Rb4Pb3P4S15 [P1, #1] by r²SCAN => theoretical direct band gap 2.17 eV
orthorhombic perovskite strontium hafnium oxide [Pnma, #62] by GGA-PBE => theoretical direct band gap 4.21 eV [lab value: SrHfO3 (Pnma): band gap = 6.1 eV (film, spectroscopic ellipsometry)]
TiCl2F [P42/mmc] by HSE06+D3 => theoretical direct band gap 2.86 eV, theoretical density 2.86 g/cm³
Cs3W2Cl9 [R3m, #160] by r2SCAN+U+rVV10 => theoretical direct band gap 4.05 eV
CaC2 [Immm] by r²SCAN => theoretical direct band gap 1.85 eV
RbNa2SbS4 [I-42m, #121] by HSE => theoretical direct band gap 3.52 eV
KAg2PS4 [I-42m] by HSE => theoretical direct band gap 2.80 eV
Ba3Au2O6 [C2/m, #12], nonmagnetic calculation by r2SCAN+rVV10 => theoretical direct band gap 1.88 eV
InNbMo2S6 [P-62m, #189] by HSE => theoretical direct band gap 0.97 eV
calcium fluosilicate [R-3, #148] by HSE => theoretical direct band gap 9.72 eV, theoretical density 2.50 g/cm³, energy relative to the most stable decomposition products -68 meV per atom [lab value: CaSiF6 (phase not stated): density = 2.662 g/cm³ (290.7 K)]
cubic potassium hexachlorotellurate(IV) by HSE => theoretical direct band gap 3.47 eV
SbAsO4 [P2_1/m, #11] by HSE => theoretical direct band gap 5.03 eV, theoretical density 4.43 g/cm³, energy relative to the most stable decomposition products -2 meV per atom